Sb4O5Br2 (P21/c): theory against experiment

Volume
- calculated, rev-vdW-DF2: 21.12 Å³/atom
- calculated, r2SCAN+rVV10: 20.53 Å³/atom
- calculated, r2SCAN: 21.2 Å³/atom
- measured: 20.61 Å³/atom (293 K, diffraction)

Band gap
- calculated, HSE06: 3.15 eV
- calculated, r2SCAN+rVV10: 2.59 eV
- calculated, r2SCAN: 2.71 eV
- calculated, DD-r2SCANH with spin-orbit coupling: 3.62 eV
- calculated, rev-vdW-DF2: 2.34 eV
- measured: 3.4 eV (powder, UV-vis absorption edge)